Simulation summary

orthorhombic ZnCdMgSe₃ (Imm2), (0 1 0) facet, 4.2 Å slab | PBEsol+D3(BJ) | conduction band minimum below the vacuum level: 3.71 eV
orthorhombic ZnTi₂Ge₃ (Amm2), (0 1 0) facet, 7.3 Å slab | SG4 (remark: doubtful: the cells may differ in a second way, such as a distortion that only some of them made, so their differences needn't come from the stated change) | D(E) averaged from about 0.2 eV below to about 0.2 eV above EF: 0.699 states/eV per atom
rhombohedral Mn₃Nb₂Ge (R3̄m), neutral missing germanium atom, 24-atom cell, chemical potentials of the pure elements | HSE06 (remark: doubtful: it includes the strain energy of another functional's geometry) | E_form: 1.75 eV
ZnAl2SiN4 (I-42m) | GGA-PBEsol (remark: doubtful: it relaxed to a cell whose proportions differ from the given one's by over 8%) | V/N: 10.4 A^3/atom
tetragonal Al₄PdIr₃La₂ (P4̄m2), neutral aluminum interstitial, periodic cell with 40 atoms | HSE06 | D(E) averaged from about 0.4 eV below to about 0.4 eV above EF: 0.482 states/eV per atom
SrPdF6 (R-3m) | HSE06 | calculated band gap: 4.40 eV
trigonal W₂Nb (P3̄m1), (0001) facet, 11.0 Å slab | MACE-MPA-0 (machine-learned potential) | E_surf: 3.08 J/m2
Ruddlesden-Popper Mn₂Sr₃O₇, iron incorporated on the manganese sublattice, 1 out of 8 | HSE06 (remark: not the ground state) | calculated energy of the lowest unoccupied state relative to the highest occupied state: 0.000 eV | total spin magnetic moment of the cell: 25 μB | largest local magnetic moment (spin contribution): 3.520 μB
CaAu2Al (P63/mmc) | SCAN | D(E) averaged from about 0.4 eV below to about 0.4 eV above EF: 0.349 states/eV per atom
monoclinic Mg₆S₅Se (C2/m) | HSE12s | calculated band gap: 3.59 eV
orthorhombic Al₂GaRu₃ (Cmmm), (0 1 0) facet, 19.0 Å slab | HSE06 | calculated band gap: 0.00 eV
NaAuC2 (P-6m2) | PET-OMAD-S (machine-learned potential) | elastic stiffness constant C11: 17.28 GPa | elastic stiffness constant C12: 17.66 GPa | elastic stiffness constant C13: 3.06 GPa | elastic stiffness constant C33: 464.3 GPa | elastic stiffness constant C44: 0.82 GPa
monoclinic CdMg₄Te₅ (Cm) | SOGGA | calculated widest band gap in the vicinity of the Fermi level: 1.672 eV | calculated energy of the lowest unoccupied state relative to the highest occupied state: 1.672 eV
tetragonal Pt₄Co (I4/m), (1 1 0) facet, 8.6 Å slab | GGA-PBEsol | average nearest-neighbour interatomic distance: 2.605 Å | slab thickness between the outermost nuclei: 7.369 Å | shortest interatomic distance d_min: 2.577 Å
Cu₂LaMg, (101̄0)-oriented slab, ca. 8 Å thick, outermost copper exchanged for cobalt | PBEsol+SOC | total magnetic moment per atom: 0.21 μ_B/atom
chalcostibite CuSbS2 (Pnma), Pt substituting for Sb, 1 in 8 | r²SCAN | cell length a: 6.108 Å | b: 3.739 Å | unit cell dimension c: 14.21 Å | avg. dopant–NN distance (3 neighbors): 2.415 Å | relative change in volume per atom: -3.352 %
rhombohedral AgPd₂RhSc₄ (R3̄m), (101̄0) facet, 6.7 Å slab | HISS (remark: doubtful: it includes the strain energy of another functional's geometry) | E_surf: 1.48 J/m2
SnMnS₄, neutral missing tin atom in a sheet, periodic cell with 36 atoms | r²SCAN | total spin magnetic moment of the cell: 18 μB | largest local magnetic moment (spin contribution): 3.244 μB
monoclinic Sn₄HfS₉Se (Cm), two-dimensional structure, number of layers: 2 | rVV10 | conduction band minimum below the vacuum level: 5.87 eV
rhombohedral Ga₃Ag₃Mg (R3̄) | PET-OMat-S (machine-learned potential) | V/N: 20.0 A^3/atom
tetragonal ScGdGe (I4/mmm), (1 0 0) facet, 6.3 Å slab | HSE06 | D(E) averaged from about 0.2 eV below to about 0.2 eV above EF: 0.461 states/eV per atom | degree of spin polarisation around EF: 47.04 % | largest local magnetic moment (spin contribution): 7.487 μB
LaPd8In2 (P-1), Au substituting for Pd (site 4 of 4), 1 in 24 | GGA-PBEsol | D(E) averaged from about 0.4 eV below to about 0.4 eV above EF: 0.431 states/eV per atom
rhombohedral GaTlF₆ (R3̄), silicon incorporated on the gallium sublattice, 1 out of 4 | r²SCAN (remark: doubtful) | total spin magnetic moment of the cell: 0.407 μB | largest local magnetic moment (spin contribution): 0.033 μB
cubic CuRh₂Si (Fm3̄m) | HSE12s | D(E) averaged from about 0.4 eV below to about 0.4 eV above EF: 0.247 states/eV per atom
orthorhombic ZnSc₃Mg (Cmcm) | PET-OMat-S (machine-learned potential) | GH: 27.38 GPa | Hill Young's modulus EH: 70.41 GPa | VRH Poisson's ratio: 0.286 | longitudinal sound velocity vl (polycrystalline): 5.153 km s⁻¹ | transverse acoustic velocity vT in polycrystalline form: 2.822 km s⁻¹ | Debye characteristic temperature from elastic data: 335.9 K
triclinic VMo₃S₃Te₅ (P1), tungsten incorporated on the molybdenum sublattice (site 1 of 3), 1 out of 6 | PET-OMat-S (machine-learned potential) (remark: doubtful: it includes the strain energy of another functional's geometry) | ΔE_sub: 0.41 eV
hexagonal AuMgBa (P6̄2m), (101̄0) facet, 7.0 Å slab | r²SCAN | E_surf: 0.62 J/m2
rhombohedral NbTa₂VC₄ (R3m) | r²SCAN | D(E) averaged from about 0.2 eV below to about 0.2 eV above EF: 0.381 states/eV per atom
In7GaSe4S4 (P1), neutral Se interstitial, 32-atom cell | LDA | calculated widest band gap in the vicinity of the Fermi level: 0.300 eV | calculated energy of the lowest unoccupied state relative to the highest occupied state: 0.300 eV
orthorhombic IrNiCuS₄ (Imma) | AM05 | D(E) averaged from about 0.4 eV below to about 0.4 eV above EF: 0.519 states/eV per atom
monoclinic YClBr₂ (C2/m), two-dimensional structure, number of layers: 2 | HSE06+D3(BJ) | calculated smallest valence-to-conduction band gap at the same k-point: 5.319 eV
scheelite-type TcKO₄ | GGA-PBEsol | V/N: 16.7 A^3/atom; vs expt.: volume 16.99 Å³/atom (diffraction)